C2H4AgN3S2 (P21/c): calculated and measured properties

Volume
- lab: 12.92 Å³/atom (100 K, diffraction)
- calculated, SevenNet-0+D3(BJ) (machine-learned potential): 12.48 Å³/atom
- calculated, LDA: 11.86 Å³/atom
- calculated, r²SCAN+D3(BJ): 12.62 Å³/atom
- calculated, r²SCAN+rVV10: 12.53 Å³/atom
- calculated, rVV10: 12.88 Å³/atom